Calculated properties

1. Na3SbO3 in #217, phosphorus atom occupying an oxygen lattice site, 1 in 12: MACE-MPA-0+D3(BJ) (machine-learned potential) energy of substitution 5.40 eV
2. NiNb2S5 in #63, 2D sheet, 1 layer: PBE+D3(BJ) (remark: doubtful) near-Fermi-level density of states (DOS, window half-width ≈ 0.2 eV) 0.218 states/eV per atom
3. VNbAs2Br2 in #8, 2D sheet, 2 layers: PBE+D3(BJ) near-Fermi-level density of states (DOS, window half-width ≈ 0.2 eV) 0.688 states/eV per atom, spin polarisation near the Fermi level -26.47 %, maximum site-projected spin moment 1.066 μB
4. NbMoReS6 in Cm, sheet, 3 layers: DFT-LDA (remark: doubtful) ionization potential (IP) 5.39 eV
5. InAlO3 in #161: DFT (PBEsol) formation enthalpy -2.36 eV per atom
6. AgCu4Al5 in #8, (010)-oriented surface, 6.1 Å film: PET-OMat-S (machine-learned potential) surface formation energy 1.12 J m⁻²
7. PtSn4 in #68: SevenNet-l3i5 (machine-learned potential) formation enthalpy -0.29 eV per atom
8. MoP2 in #36, (010)-oriented surface, 5.6 Å film: revPBE computed bandgap 0.00 eV [observed: bulk MoP2 (orthorhombic Cmc21): band gap = 0 eV (metallic, no gap)]
9. SrAgNiAs2 in #119, (100)-oriented surface, 8.5 Å film: DFT (PBE) (remark: doubtful: it includes the strain energy of another functional's geometry) surface formation energy 0.59 J m⁻²
10. hexagonal MoP, (11-20)-oriented surface, 8.0 Å film: DFT (PBE) work function Φ 4.62 eV
11. AuCu3Sn4 in #64, indium atom occupying a tin lattice site (next to 1 Au and 5 Cu), 6.25% In: DFT (PBEsol) (remark: doubtful) near-Fermi-level density of states (DOS, window half-width ≈ 0.4 eV) 0.299 states/eV per atom
12. InBPSb in P3m1: DFT (PBEsol) softest optical mode frequency at q = 0 (negative if unstable) 54.79 1/cm
13. TaNb2CN2 in #156: DFT (PBE) lattice parameter along the a axis 2.990 Å, lattice constant c 8.625 Å
14. Ni2GeSi in #11, (010)-oriented surface, 6.9 Å film: DFT (PBEsol) near-Fermi-level density of states (DOS, window half-width ≈ 0.2 eV) 0.447 states/eV per atom
15. Hf3Zr5C2N6 in #6: DFT-LDA near-Fermi-level density of states (DOS, window half-width ≈ 0.4 eV) 0.278 states/eV per atom
16. Ni3Cu3Al2 in #166: DFT (PBE) atomic volume 12.0 A^3/atom
17. ThTe2I2 in #12: r²SCAN+D3(BJ) average layer-to-layer distance 7.290 Å
18. Hg4Te3Se in P-43m, S substituting for Se, 1 in 4: DFT (r2SCAN) lattice parameter along the a axis 6.468 Å, average bond length at the dopant site (4 nearest neighbors) 2.624 Å, ΔV_atom/V_atom -0.716 %
19. MoSSe in #8, bromine atom occupying a sulfur lattice site (site 1 of 4), 25% Br: PBE+D3(BJ) lattice parameter along the a axis 25.91 Å, length of lattice vector b 3.225 Å, lattice constant c 5.571 Å, average bond length at the dopant site (3 nearest neighbors) 2.656 Å, ΔV_atom/V_atom 2.541 %
20. Hg5Se2Te3 in #160: PET-MAD-S 1.6 (machine-learned potential) (remark: without LO-TO splitting) maximum zone-center phonon frequency (no LO-TO splitting) 160 1/cm
21. TaTi3Zn2Si2 in #42: AM05 computed bandgap 0.00 eV
22. SnGeSi2O8 in #35, neutral vacancy on the oxygen sublattice (next to 1 Ge, 1 O, 1 Si and 1 Sn), 24-atom cell: DFT (PBEsol) computed largest energy gap near the Fermi level 2.355 eV, computed energy of the lowest unoccupied state relative to the highest occupied state 2.355 eV
23. BiSb3Te6 in #8, (010)-oriented surface, 4.3 Å film: DFT (PBEsol) ionization potential (IP) 4.75 eV
24. WMoSi4 in #12, (100)-oriented surface, 7.8 Å film: DFT (PBE) near-Fermi-level density of states (DOS, window half-width ≈ 0.2 eV) 0.541 states/eV per atom